formula; space group; case; method; calculated band gap [eV]; experiment
Hf0.114Zr0.886S2; P-3m1; random alloy; HSE06; 1.68; -
Lu0.625Bi0.375VO4; I41/amd, no. 141; randomly mixed alloy; HSE06; 4.08; -
GaSe2; P1, no. 1; -; r2SCAN+rVV10; 1.42; -
Ba0.631Ca0.369O; Fm-3m; random alloy; HSE06; 3.80; -
SrIn2NpCl8; P2/m, no. 10; -; r2SCAN+rVV10; 0.00; -
allabogdanite (Fe2P); -; -; r2SCAN; 0.00; Fe2P (P-62m): band gap = 0 eV (metallic, no gap)
CdS0.375Te0.625; P63mc; random alloy; HSE06; 1.51; -
BiSbS3; Pnma, no. 62; randomly mixed alloy; HSE06; 1.98; -
In0.489Al0.511Sb; F-43m, no. 216; randomly mixed alloy; HSE06; 1.31; -
Al0.75Ga0.25N; P63mc; random alloy; HSE06; 4.89; Al0.75Ga0.25N (alloy, wurtzite, P63mc): band gap = 5.25 eV (film, 300 K, deep-UV photoluminescence)
Ca6AgAu2; Immm; -; r2SCAN; 0.00; -
NaTl2TaS4; Pmn21, no. 31; -; r2SCAN+rVV10; 2.44; -
Ge0.875Zn0.125Se; Pnma, no. 62; randomly mixed alloy; HSE06; 1.68; -
Ag0.875Cu0.125InSe2; I-42d, no. 122; randomly mixed alloy; HSE06; 0.89; -
ZnO0.933S0.067; P63mc, no. 186; randomly mixed alloy; HSE06; 2.18; -
Zn0.75Mg0.25Al2O4; Fd-3m, no. 227; randomly mixed alloy; HSE06; 6.22; -
La3Ir0.5Ta0.5O7; Cmcm; random alloy; HSE06; 1.61; -
Si0.967Sn0.033; Fd-3m, no. 227; randomly mixed alloy; HSE06; 1.10; -
Cu2CdSnTe2S2; I-42m, no. 121; randomly mixed alloy; HSE06; 0.77; -
Sr0.75Ca0.25Ta2O6; Pnma; random alloy; HSE06; 4.94; -
ZnSiAs0.5P1.5; I-42d, no. 122; randomly mixed alloy; HSE06; 1.86; -
CaV1.25Sc0.75O4; P21/c, no. 14; randomly mixed alloy; HSE06; 2.70; -
MoS0.486Se1.514; R3m, no. 160; randomly mixed alloy; HSE06; 1.43; -
CuIn0.875B0.125S2; I-42d; random alloy; HSE06; 1.39; -
Bi0.733Sb1.267Te3; R-3m, no. 166; randomly mixed alloy; HSE06; 0.56; -
delafossite EuCuO2; -; -; r2SCAN; 0.00; -
Ca2ICl3; C2/m, no. 12; -; r2SCAN+rVV10; 4.53; -
Mg0.75Mn0.25V2O4; I41/a, no. 88; randomly mixed alloy; HSE06; 2.66; -
LaSc0.75Rh0.25O3; Pnma; random alloy; HSE06; 3.43; -
Mg0.875Ni0.125S; Fm-3m; random alloy; HSE06; 3.11; -
Sb1.25Bi0.75Se3; Pnma; random alloy; HSE06; 1.45; -
Sc0.25Y0.75AlO3; Pnma; random alloy; HSE06; 6.57; -